DFT results

With r2SCAN, we obtain for InRu4Hf3 [R-3m] a states at Fermi level with spin-orbit coupling of 0.47 per eV per atom.
With r2SCAN shifted to the HSE06 gap, we obtain for Eu2H3Br [P-3m1] a refractive index at long wavelengths of 2.37, an electronic permittivity of 5.60, a refractive index at 589 nm of 2.69, a birefringence at long wavelengths of 0.177, a birefringence at 589 nm of 0.171 and an onset of direct absorption at 1 per μm of 1.70 eV.
Calculations on InCdBr2F [P21/m] with r2SCAN+rVV10 yield a volume of 27 Å³/atom.
With r2SCAN+rVV10, we obtain for C18H4N2O4 [P21/c] a field gradient Vzz (N) of -8.16 ×10²¹ V/m², a field gradient's asymmetry (N) of 0.07, a quadrupole coupling size (N) of 4.03 MHz and a highest NQR line (N) of 3.10 MHz.
Calculations on Fr2LiMnO4 [Cmc21] with r2SCAN+U yield an electron density of states mass of 11 m_e, an effective density of conduction states at 300 K of 9.1e+20 per cm³, a distance to the next conduction band of its spin of 0.03 eV, a hole mass of 5.7 m_e, a hole density of states mass of 7.3 m_e and an effective density of valence states at 300 K of 5e+20 per cm³.
Calculations on strontium closo-dodecaborate [P31c] with r2SCAN yield a mean electron effective mass of 1.50 m_e.
Calculations on Cu2NpLiP2 [P-3m1] with r2SCAN yield a states at Fermi level with spin-orbit coupling of 0.11 per eV per atom.
Calculations on C8H6F3NO [P-1] with r2SCAN+rVV10 yield a hole mass (along a) of 0.97 m_e.
With r2SCAN, we obtain for AlCoFe2 [Pmmm] a colour CIELAB (L*) of 77, a colour CIELAB (a*) of 2, a colour CIELAB (b*) of 0.00 and a colour CIELAB (C*) of 2.
Calculations on In2ErSmSe4 [P2/m] with r2SCAN+rVV10 shifted to the HSE06 gap yield a refractive index at 589 nm (along b) of 3.23, a refractive index at 589 nm (along a) of 3.25 and a refractive index at 589 nm (perpendicular to the ab plane) of 3.60.
With r2SCAN+U, we obtain for VTa2Zn2O8 [C2/c] an energy above hull of 21 meV/atom, a density of 7.55 g/cm³ and a formation energy with spin-orbit coupling of -2.609 eV/atom.
With r2SCAN shifted to the HSE06 gap, we obtain for Y2OSeF2 [P63/m] an onset of direct absorption at 1 per μm of 4.16 eV, a calculated onset above band gap of 0.30 eV, an onset of direct absorption at 10 per μm of 4.31 eV, a direct absorption at 589 nm of 0.00 per μm and an efficiency of an ideal solar cell 0.5 μm thick by direct absorption of 0.0 %.
With GW (G0W0@r2SCAN), we obtain for Sb2Te2Se [R3m] a calculated least direct gap of 0.65 eV, a quasiparticle weight at valence top of 0.76, a quasiparticle weight at conduction bottom of 0.76, a calculated band gap with spin-orbit coupling of 0.26 eV and a calculated least direct gap with spin-orbit coupling of 0.26 eV. As measured, Sb2Te2Se (alloy, R-3m) has a band gap of 0.38 eV (4.2 K, infrared transmission) and a band gap of 0.24 eV (300 K, infrared transmission).
Calculations on Al3Au4Ca [P4/mmm] with r2SCAN yield a permittivity at 633 nm (ε1) of -18 and a permittivity at 633 nm (ε2) of 16.
Calculations on PdRh6Ni [C2/m] with r2SCAN yield a site moments (Ni) of 1.00 μB and a site moments (Pd) of 0.21 μB.
Calculations on C2H5O6P [P21/c] with r2SCAN+rVV10 shifted to the HSE06 gap yield a refractive index at long wavelengths of 1.54, an electronic permittivity of 2.37, a refractive index at 589 nm of 1.55, a birefringence at long wavelengths of 0.046, a birefringence at 589 nm of 0.047 and a Abbe number of 78.